| formula | symmetry | method | result | experiment |
|---|---|---|---|---|
| ZnMn2TiO6 | R3 | r²SCANh | net moment 0.2 μB/atom | - |
| WCo3 | P-6m2 | EAM (force field) | volume 13 Å³/atom | WCo3 (P63/mmc): volume = 11.69 Å³/atom (diffraction) |